DFT results

According to r²SCAN, Co<sub>15</sub>Cu<sub>2</sub>Y<sub>2</sub> [No. 5] has a density of 8.17 g/cm³, an energy above competing phases of 24 meV/atom, a cohesive energy of 4.63 eV/atom and a states at Fermi level of 0.78 per eV per atom.
At the GGA-PBE level, C<sub>3</sub>MoTa<sub>2</sub>W [No. 156] shows a density of 13.62 g/cm³, an energy above competing phases of 79 meV/atom, a cohesive energy of 8.11 eV/atom and a states at Fermi level of 0.51 per eV per atom.
According to r²SCAN, Au<sub>2</sub>Sc [No. 139] (spin polarisation off) has a bulk modulus of 132 GPa.
According to HSEsol, BaBiNa [No. 189] has a formation energy of -0.93 eV per atom.
According to r²SCAN, CrF<sub>3</sub>Rb [No. 152] has a largest atomic moment of 3.10 μB, a magnetisation of 0.62 T and a lead of parallel spins over the best other order of 31 meV per magnetic atom.
According to r²SCAN+U, Co<sub>3</sub>Mn<sub>3</sub>O<sub>12</sub>W<sub>2</sub> [No. 1] has a formation energy of -1.89 eV per atom.
At the r²SCAN+rVV10 level, BaI<sub>2</sub> (barium iodide) [No. 225] shows a density of 4.63 g/cm³, an energy above competing phases of 34 meV/atom and a cohesive energy of 3.77 eV/atom. In experiments on BaI2 (C23, Pnma), the density is 5.15 g/cm³. In experiments on BaI2 (Pnma), the cohesive energy is 237 kcal/mol.
According to HSE, CsHg<sub>4</sub>P<sub>3</sub> [No. 123] has a calculated band gap of 0.00 eV.
According to GGA-PBE, CLaW [No. 129] has a net magnetic moment of 0.00 μB per atom.
At the HSE level, ordered Cs<sub>0.5</sub>K<sub>1.5</sub>O [No. 164] shows a volume of 27.2 Å³ per atom.
According to r²SCAN+U+rVV10, Br<sub>2</sub>IV [No. 2] has a formation energy of -0.89 eV per atom.
According to Boltzmann equation in PET-MAD (on a structure that the potential relaxed and DFT didn't), ordered BaTe<sub>0.8</sub>Se<sub>0.2</sub> [No. 87] (temperature: 300) has a free path beyond which half of the heat is carried at 300 K by the Boltzmann equation in a learned potential of 27.4 nm.
According to GGA-PBE, Cs2SrAu4 [Pbam] has a volume of 40.8 Å³ per atom.
At the r²SCAN level, Pt2InSe3 [P-3m1] shows a formation energy of -0.52 eV per atom.
At the r²SCAN level, Au<sub>4</sub>LaSi<sub>2</sub> [No. 65] shows a volume of 19.1 Å³ per atom.
According to GGA-PBE, F<sub>6</sub>NbV [No. 163] has a density of 3.82 g/cm³, an energy above competing phases of 68 meV/atom, a cohesive energy of 5.22 eV/atom and a states at Fermi level of 0.31 per eV per atom.
According to r²SCAN, BeMnO<sub>2</sub> [No. 33] has a net magnetic moment of 0.00 μB per atom.
At the r²SCAN+rVV10 level, cubic cesium silver antimony chloride shows a volume of 29.9 Å³ per atom. Measurements on it find a volume of 30.32 Å³/atom (213 K, diffraction).
According to DD-r²SCANH with spin-orbit coupling, LaTaON<sub>2</sub> (lanthanum tantalum oxynitride) [No. 24] has an excess of the least direct gap over the band gap by DD-r2SCANH of 0.18 eV.
According to r²SCAN+U+rVV10, CoTcCl5 [C2/m] has a net magnetic moment of 0.00 μB per atom.
According to r²SCAN+rVV10, As<sub>2</sub>Na<sub>2</sub>Zr [No. 142] (spin polarisation off) has a formation energy of -0.71 eV per atom.
According to r²SCAN, Li<sub>2</sub>MgGeO<sub>4</sub> (lithium magnesium germanate) [No. 31] has a density of 3.38 g/cm³, an energy above competing phases of -14 meV/atom and a cohesive energy of 4.87 eV/atom.
At the r²SCAN level, K2CuO2 [Immm] shows a formation energy of -1.15 eV per atom.
According to HSEsol, Ba<sub>3</sub>Cl<sub>3</sub>CsGe [No. 47] has a calculated least direct gap of 0.33 eV, a density of 4.09 g/cm³ and an energy above competing phases of 34 meV/atom.